Crystal, Symmetry, System, Method, Remark, Result, measured
alpha-germanium(II) selenide, Pnma, "ultrathin sheet, 5 layers thick", DFT (PBE), -, VBM depth below vacuum 4.52 eV, "GeSe (orthorhombic layered, Pnma): ionisation energy 5.48 eV (XPS)"
CdCl2 (cadmium dichloride), R-3m, "ultrathin sheet, thickness 1 layer", hybrid DFT (HSE06), -, calculated band-gap energy 5.44 eV, "bulk CdCl2 (R-3m): band gap 6.4 eV (single crystal, near-normal-incidence reflectance)"
In3Al3P4As2, Cm, "neutral antisite Al on the In sublattice (AlIn) (next to 4 P), 36-atom supercell, referenced to the pure elements", PET-OMat-S (machine-learned potential), -, formation energy E_f -0.76 eV, -
ordered Ta0.5Nb0.5P2, Cm, -, PET-OMat-S (machine-learned potential), without LO-TO splitting, top zone-centre optical mode 388 cm-1, -
W5Au3, Im-3m, -, WC, -, density of electronic states g(E) within roughly 0.4 eV on either side of the Fermi level 1.028 states/eV per atom, -
Ta2SiGe, Pmm2, "neutral Ge vacancy, 32-atom cell", DFT (r2SCAN), -, mean outward relaxation of the nearest neighbours around the defect -0.053 angstrom; greatest distance moved by any host atom 0.161 angstrom, -
α-quartz germanium(IV) oxide, -, "neutral O vacancy (VO), 27 atoms per supercell", HSE06@PBE, -, calculated largest Eg near the Fermi energy 4.154 eV; calculated HOMO-LUMO gap 4.154 eV, "undoped GeO2 (hexagonal, quartz type, P3121): band gap 6.6 eV"
ordered Ta0.5Nb0.5N, Pc, -, DFT (r2SCAN), -, formation energy -1.30 eV/atom, -
YInSc2N4, Pmm2, -, B3PW91, -, calculated band-gap energy 2.16 eV, -
TiGeSi, Fdd2, "(010) surface, 6.5 Å film", DFT (PBE), doubtful: it includes the strain energy of another functional's geometry, surface energy σ 1.67 J/m^2, -
2H-aluminum monophosphide, -, -, DFT (PBEsol), -, volume per atom 20.5 Å^3/atom, -
chalcopyrite CdSnP2, I-42d, "(110) surface, 8.3 Å film", DFT (r2SCAN), -, calculated minimum direct energy gap 1.391 eV, "bulk CdSnP2 (chalcopyrite, I-42d): band gap 1.17 eV (direct, lowest interband transition A)"